Q: What does r2SCAN give for B20 AlPt?
A: The density of states within about 0.2 eV of the Fermi level is 0.197 states/eV per atom.

Q: What does r2SCAN give for Cu2Co5Ru (#71) (strained +1.5% in shear between [001] and [100])?
A: The mean distance to the nearest neighbour is 2.524 Å, the shortest distance from Ru to its first shell of neighbours is 2.524 Å and the longest distance from Ru to its first shell of neighbours is 2.558 Å.

Q: What does optPBE-vdW give for Ga4CuIr3La2 (#115) (under biaxial strain of +2% in the (110) plane, other dimensions fixed)?
A: The density of states within about 0.2 eV of the Fermi level is 0.726 states/eV per atom.

Q: What does PBEsol give for In4BPAs4 (#44)?
A: The theoretical band gap is 0.00 eV.

Task: estimate the rev-vdW-DF2 result for Sc2CI2 (P-3m1) (-1.5% biaxial strain in the (0001) plane, other dimensions held).
Answer: energy relative to the unstrained cell 5.373 meV/atom and mean in-plane stress, positive in tension -2.557 GPa

Q: What does LDA give for Zn6N (P-31m) (on the lattice of Cr6N)?
A: The density of states within about 0.2 eV of the Fermi level is 0.436 states/eV per atom.

Q: What does r2SCAN give for Ir6CrMo (#123)?
A: The density of states within about 0.2 eV of the Fermi level is 0.591 states/eV per atom, the spin polarisation near the Fermi level is 43.50 % and the largest spin moment on one atom is 2.853 μB.

Q: What does PBEsol give for Mo3ZrHf2N6 (#189)?
A: The volume is 10.8 Å³ per atom.

When Pt3Fe (Pm-3m) is measured, the volume is 14.42 Å³/atom (diffraction).
Q: What does mBEEF give for L12 Pt3Fe (remark: not the ground state)?
A: The volume is 14.1 Å³ per atom.

Task: estimate the TASK result for C19Cr2Fe3O19Sb2 (P-1).
Answer: theoretical band gap 1.91 eV

Task: estimate the PBEsol result for TiTaRe3 (Fmm2) (-1.2% biaxial strain in the (001) plane).
Answer: density of states within about 0.2 eV of the Fermi level 0.615 states/eV per atom, energy relative to the unstrained cell 6.736 meV/atom and mean in-plane stress, positive in tension -5.955 GPa

Q: What does r2SCAN give for Pd11Mn (#71) (collinear AFM, moments changing sign from one (110) plane to the next)?
A: The density of states within about 0.4 eV of the Fermi level is 1.335 states/eV per atom and the largest spin moment on one atom is 4.122 μB.

Q: What does SCAN give for Mo2W2P5As3 (#8) (at a pressure of 6 GPa)?
A: The density of states within about 0.4 eV of the Fermi level is 0.181 states/eV per atom.

Q: What does PBEsol give for Mg4S2SeTe (#156) ((0001) in-plane biaxial strain of -1%) (remark: without LO-TO splitting)?
A: The highest zone-center phonon frequency is 362 cm⁻¹.

Task: estimate the vdW-DF2 result for PbZn3Te4 (#221).
Answer: density of states within about 0.2 eV of the Fermi level 0.419 states/eV per atom

Task: estimate the MS0 result for Sn3SiC (#46) (at a pressure of 2 GPa) (remark: doubtful).
Answer: density of states within about 0.2 eV of the Fermi level 0.290 states/eV per atom